- LaIr2 (space group Fd-3m): HSE lattice parameter along the a axis 7.669 angstrom [lab value: a = 7.694 Å (single crystal, single-crystal X-ray diffraction)]
- 1T-zirconium diselenide (space group P-3m1): OFR2 computed band gap 0.49 eV [lab value: band gap = 1.18 eV]
- MgBr2 (space group P-3m1): r²SCAN+rVV10 atomisation energy per atom 3.30 eV per atom [lab value: cohesive energy = 222.9 kcal/mol]
- Ba3Tb2P4S16 (space group Pbcn): GGA-PBE enthalpy of formation -1.20 eV per atom
- carbon (space group Fd-3m): r²SCAN+rVV10 volume 5.6 Å³ per atom [lab value: volume = 5.67 Å³/atom (323 K, diffraction)]
- iron oxychloride (space group Pmmn): r²SCANh volume 16.9 Å³ per atom [lab value: volume = 16.47 Å³/atom (diffraction)]
- LaRh (space group Cmcm): r²SCAN volume 23.6 Å³ per atom
- monoclinic MoO2 (space group P21/c): r²SCAN computed band gap 0.00 eV